Calculated properties

At the GGA-PBE level, rock-salt PbTe (No. 225) (remark: doubtful) shows a mean electronic relative permittivity of 26.10 and a long-wavelength refractive index (mean over directions) of 5.109. Experimentally, it has an electronic permittivity of 32.8 (low temperature) and a refractive index of 5.66 (at 10000 nm, 300 K). According to r²SCAN, Mg<sub>2</sub>TiSn<sub>3</sub>O<sub>10</sub> (No. 8) (remark: doubtful: it includes the strain energy of another functional's geometry) has a formation energy of -2.4 eV per atom. According to GGA-PBE, Li<sub>4</sub>CdP<sub>2</sub> (No. 166) (remark: doubtful) has a mean electron effective mass of 0.49 electron masses. According to SevenNet-0 (machine-learned potential), the (110) surface plane of monoclinic Nb<sub>6</sub>C<sub>5</sub> (4.5 Å film) has a surface energy of 2.1 J/m². At the optB88-vdW level, rock-salt LiCl (No. 225) shows a formation energy of -2.1 eV per atom. As measured, it has a formation enthalpy of -408.6 kJ/mol (298 K). According to SevenNet-l3i5 (machine-learned potential), SnGeO<sub>4</sub> (No. 5) has a formation energy of -1.4 eV per atom. At the GGA-PBEsol level, a Bi atom occupying a Sn lattice site (site 2 of 2) in a sheet of Sn<sub>3</sub>SiS<sub>8</sub> (1 in 6) shows a lattice constant a of 6.181 Å, a lattice constant b of 7.172 Å, a height between the outermost atoms of 3.092 Å, a mean distance from the doped site to its 6 nearest neighbours of 2.703 Å and a change in area per atom of 1.404 %. At the r²SCAN level, Mg2SnSiN4 (P21) shows a volume of 12 Å³ per atom. According to GGA-PBE, Nb<sub>3</sub>V (No. 225) has a density of states within about 0.4 eV of the Fermi level of 1.496 states/eV per atom, a highest zone-centre vibration of the computed cell of 223.1 cm⁻¹, a Drude plasma energy (mean over directions) of 7.890 eV, a resistivity times mean free path, ρλ (mean over directions) of 4.255 10⁻¹⁶ Ω m² and an energy of mixing from V and Nb in the Im-3m structure of 47.34 meV/atom. At the AM05 level, the (10-10) surface plane of 4H-SiC (10.7 Å film, hydrogen-capped) shows an electron affinity of 2.4 eV. According to GGA-PBE, a Pb atom occupying an In lattice site (next to 1 As and 3 P) in In<sub>6</sub>SbAs<sub>2</sub>P<sub>3</sub> (No. 157) (16.7% Pb) (remark: doubtful) has a net spin moment of the cell of 0.100 μB and a largest spin moment on one atom of 0.013 μB. At the r2SCAN+rVV10 level, a sheet of tungstenite (WS<sub>2</sub>) (No. 194) (3 layers) shows an ionization potential of 5.4 eV. When WS2 (R3m) is measured, the ionisation energy is 5.74 eV (film, 1 layer).